{"compound": "tetragonal LiZn2GaS4", "space_group": "I-42m, tetragonal", "method": "SCAN+rVV10", "remark": "doubtful: it includes the strain energy of another functional's geometry", "formation energy [eV/atom]": -1.09}
{"compound": "tetragonal La2Mn3ZnGe4", "space_group": "P-4m2, tetragonal", "method": "BEEF-vdW", "remark": "doubtful: it includes the strain energy of another functional's geometry", "formation energy [eV/atom]": -0.44}
{"compound": "tetragonal Y4Au3Sb", "space_group": "I4/mmm, tetragonal", "method": "r²SCAN", "formation energy [eV/atom]": -0.94}
{"compound": "kesterite Cu2ZnSnSe4", "space_group": "I-4", "method": "SOGGA", "formation energy [eV/atom]": -0.34, "experiment": "formation enthalpy -0.50773 eV/atom (298 K, calorimetry from elements)"}
{"compound": "monoclinic Mg2Ta2O7", "space_group": "C2/m, monoclinic", "method": "WC", "remark": "doubtful: it includes the strain energy of another functional's geometry", "formation energy [eV/atom]": -2.82}
{"compound": "orthorhombic Fe4Ni3Pt2", "space_group": "Imm2, orthorhombic", "method": "GGA-PBEsol", "formation energy [eV/atom]": -0.09}
{"compound": "Al2Ga2NAs3", "space_group": "P3m1", "method": "r²SCAN", "formation energy [eV/atom]": -0.39}
{"compound": "UPb", "space_group": "Pm-3m", "method": "SevenNet-l3i5 (machine-learned potential)", "formation energy [eV/atom]": 0.38, "experiment": "UPb (phase not stated): formation enthalpy -37.6 kJ/mol (298 K)"}
{"compound": "trigonal HfVPb3S10", "space_group": "P3m1, trigonal", "method": "r²SCAN+D3(BJ)", "formation energy [eV/atom]": -0.62}
{"compound": "rhombohedral Sb2Te3", "space_group": "R-3c, rhombohedral", "method": "MACE-MPA-0 (machine-learned potential)", "formation energy [eV/atom]": -0.05, "experiment": "Sb2Te3 (rhombohedral, R-3m): formation enthalpy -56.5 kJ/mol (298 K)"}
{"compound": "Hf2Zr3N4", "space_group": "P-3m1", "method": "LDA", "remark": "doubtful: it includes the strain energy of another functional's geometry", "formation energy [eV/atom]": -1.92}
{"compound": "ScSeCl", "space_group": "Pmmn", "method": "LDA", "formation energy [eV/atom]": -2.02}
{"compound": "RhNiP", "space_group": "P4/nmm", "method": "RPA@r²SCAN", "remark": "doubtful: it includes the strain energy of another functional's geometry", "formation energy [eV/atom]": -0.60}
{"compound": "trigonal ordered Si0.5Sn0.5", "space_group": "P3m1, trigonal", "method": "r²SCAN+SOC", "formation energy [eV/atom]": 0.17}
{"compound": "Zn3Y2O6", "space_group": "R3m", "method": "r²SCAN", "formation energy [eV/atom]": -2.52}
{"compound": "tetragonal ZrScCu", "space_group": "P4/nmm, tetragonal", "method": "MS-PBEl", "remark": "doubtful: it includes the strain energy of another functional's geometry", "formation energy [eV/atom]": -0.14}
{"compound": "CsTaBr3", "space_group": "P63/mmc", "method": "HSE", "remark": "doubtful: it includes the strain energy of another functional's geometry", "formation energy [eV/atom]": -1.08}
{"compound": "orthorhombic Zr3Nb3Ir2", "space_group": "Pmm2, orthorhombic", "method": "PET-MAD-S 1.6 (machine-learned potential)", "formation energy [eV/atom]": -0.46}
{"compound": "monoclinic IrHgO4", "space_group": "P2/m, monoclinic", "method": "HSE", "remark": "doubtful: it includes the strain energy of another functional's geometry", "formation energy [eV/atom]": -0.10}
{"compound": "orthorhombic Sc5As4Se", "space_group": "Immm, orthorhombic", "method": "SCAN", "remark": "doubtful: it includes the strain energy of another functional's geometry", "formation energy [eV/atom]": -1.64}
{"compound": "cubic NaTaO3", "space_group": "Pm-3m, cubic", "method": "GGA-PBEsol", "formation energy [eV/atom]": -2.71, "experiment": "NaTaO3 (orthorhombic perovskite, Pnma): formation enthalpy -1378 kJ/mol (powder, 298 K, oxide melt solution calorimetry with thermochemical cycle)"}
{"compound": "trigonal Ta2Sn3Te10", "space_group": "P-3m1, trigonal", "method": "r²SCAN+rVV10", "formation energy [eV/atom]": -0.19}
{"compound": "monoclinic Mg2AgAu3Zn10", "space_group": "Cm, monoclinic", "method": "PET-OMat-S (machine-learned potential)", "formation energy [eV/atom]": -0.18}
{"compound": "Ru5Ir", "space_group": "Amm2", "method": "HSE", "remark": "doubtful: it includes the strain energy of another functional's geometry", "formation energy [eV/atom]": -0.03}